Calculated properties

With HSE06, we obtain for a substitutional S impurity at the O site (next to 1 W) in wolframite-type WMgO4 (site fraction 1/16) a computed largest energy gap near the Fermi level of 3.481 eV and a computed HOMO-LUMO gap of 3.481 eV. Measurements on undoped WMgO4 (wolframite, monoclinic, P2/c) find a band gap of 4.06 eV. With HISS, we obtain for Si substituting for Hg in cinnabar (HgS) (P3221) (1 in 12) (remark: doubtful) a computed largest energy gap near the Fermi level of 0.959 eV. As measured, undoped HgS (red HgS, P3121) has a band gap of 2.1 eV. With HSE06, we obtain for Sb substituting for Se (3-fold site) in Cs2BaCd2Se4 (C2/m) (1 in 12) a computed largest energy gap near the Fermi level of 1.291 eV, a computed HOMO-LUMO gap of 0.895 eV, a net magnetic moment of the simulation cell (spin only) of 1 μ_B and a maximum site-projected spin moment of 0.399 μ_B. Calculations on a neutral Li monovacancy in double perovskite MoLa2LiO6 (supercell of 40 atoms) with HSE03 yield a computed largest energy gap near the Fermi level of 2.162 eV, a computed HOMO-LUMO gap of 1.099 eV, a net magnetic moment of the simulation cell (spin only) of 3 μ_B and a maximum site-projected spin moment of 0.552 μ_B.